Simulation summary

Calculations on K5AuO2I2 (Pbam) with r2SCAN+rVV10 yield a volume of 27.1 Å³/atom. In experiments on it, the volume is 27.84 Å³/atom (diffraction).

With r²SCAN, we obtain for Sr3CuAg (C2/m) a volume of 36.2 Å³/atom.